Simulation summary

Cu₃Ni₅Mn₂Gd₂ in Cmcm, No. 63, (110) facet / r2SCAN meta-GGA / surface energy per unit area 1.8 J/m^2
CdMgGe₂P₄ in I4̄, No. 82 / Boltzmann equation in the hybrid HSE06 / ratio of largest to smallest principal lattice thermal conductivity at room temperature from the phonon Boltzmann equation at the HSE06 level 1.06 / HSE06-BTE phonon thermal conductivity at room temperature, minimised over all directions 14.13 W/(m·K) / mean relative phonon linewidth at room temperature (HSE06) 0.7 % / orientationally averaged κ_ph at room temperature from the BTE with HSE06 force constants 14.65 W/(m·K)
CdLi₂SiTe₄ in I4̄, No. 82, (101) facet / r2SCAN meta-GGA (remark: may be polar) / surface energy per unit area 0.3 J/m^2
HfOS in P213, wavelength: 193 / HSE06 with independent particles, at long wavelengths / independent-particle refractive index n(λ → ∞) from the HSE06 band structure 2.44 / Δn(ω→0) (IPA on HSE06 bands) 0.000
PtScAs in F4̄3m, No. 216 / r2SCAN meta-GGA / ΔE_f -1.3 eV/atom
nickel trifluoride in Fd3̄m, No. 227 / r2SCAN meta-GGA / maximum local magnetic moment 1.42 Bohr magnetons / magnetisation μ_0M 0.20 T / magnitude of the spin polarisation of the Fermi-level density of states 68 % / E(lowest non-FM order) − E(FM) 4 meV per magnetic atom
Os5PtB4 in P-6m2 / r2SCAN meta-GGA / total magnetic moment per atom 0.0 μB/atom
BiCu in Pmma, No. 51 / r2SCAN+rVV10 / shear modulus 15 GPa / elastic modulus (E) 40 GPa
Ga₃Ni₂Ca₃ in Cmcm, No. 63, (041) facet, non-spin-polarized / r2SCAN meta-GGA / WF 2.7 eV
HfW2O8 in C2/c, (010) surface / r2SCAN meta-GGA / surface energy per unit area 0.5 J/m^2
Hf2(CN2)N2 in P-3m1 / HSE06 hybrid DFT / theoretical minimum direct band gap 3.87 eV
TcMo in P3̄m1, No. 164, (101̄0) facet / r2SCAN+rVV10 / surface energy per unit area 3.3 J/m^2
Sc₆YSe₈ in Fm3̄m, No. 225 / r2SCAN meta-GGA / polarization contrast in reflectance at 633 nm 0 points / mean interband contribution to Im ε between 800 and 2500 nm 4.4 / spectrally averaged (700–1350 nm) volume-normalised absorption of a small nanosphere in water 30.2 μm² per μm³ / spectrally averaged (400–700 nm) volume-normalised absorption of a small nanosphere in water 10.2 μm² per μm³
Fe8Os8Al28Si3 in P2, temperature: 300 / Boltzmann equation in PET-MAD, on a structure that the potential relaxed and DFT didn't / mean phonon thermal conductivity κ_ph at room temperature from the Peierls-Boltzmann equation with a learned interatomic potential 5.15 W/(m·K) / MLIP-BTE lattice thermal conductivity κ_L in the best-conducting direction at room temperature 5.85 W/(m·K) / lowest directional lattice thermal conductivity at room temperature from the Boltzmann transport equation with a machine-learning interatomic potential 4.69 W/(m·K) / anisotropy factor κ_lat(max)/κ_lat(min) at room temperature from the BTE with MLIP force constants 1.25 / average lattice thermal conductivity without isotope scattering at room temperature from the Boltzmann transport equation with a machine-learned interatomic potential 5.16 W/(m·K) / mean relative phonon linewidth at room temperature (BTE, machine-learning potential) 1.20 %
cesium lead fluoride in P4mm, No. 99 / r2SCAN+rVV10 / total magnetic moment per atom 0.0 μB/atom
Bi₃Lu₂Sm in P3̄m1, No. 164 / r2SCAN meta-GGA / intrinsic resistivity at 300 K 26 μΩ cm
Lu2Cu2O5 in Pna21 / r2SCAN meta-GGA / atomic volume 12 A^3/atom; vs expt.: volume 12.50 Å³/atom (diffraction)
PbWO4-III in P21/c / r2SCAN meta-GGA / shear modulus 28 GPa / elastic modulus (E) 71 GPa
calcium orthostannate in Pbam, No. 55, (101) facet / r2SCAN meta-GGA / surface energy per unit area 1.2 J/m^2
Sn₂Au₇Rb₄ in R3̄m, No. 166 / phonons alone in r2SCAN, at 300 K / r2SCAN electron mean free path at room temperature 5.5 nm
TaAu₂CuTe₄ in P4̄2m, No. 111, carriers: holes / a thermal average over PBEsol's bands (fitted to HSE06's, with spin-orbit coupling) / hole conductivity effective mass (HSE06 bands) 0.350 m_e
Bi₂SrNa₄ in I4₁/amd, No. 141 / HSE06+D3 / theoretical band gap E_g 0.8 eV
Ti2B2C in P63/mmc, (10-11) surface / DFT (PBEsol) / surface energy per unit area 3.6 J/m^2
Mo₂MgN₃ in P6₃/mmc, No. 194, spin-orbit: if heavy / phonons alone in r2SCAN, at 300 K / intrinsic (phonon-limited) resistivity ρ_e-ph at room temperature (r²SCAN plus SOC correction, if any) 28.44 μΩ cm / electron λ_mfp (300 K, r2SCAN, any SOC correction applied) 6.7 nm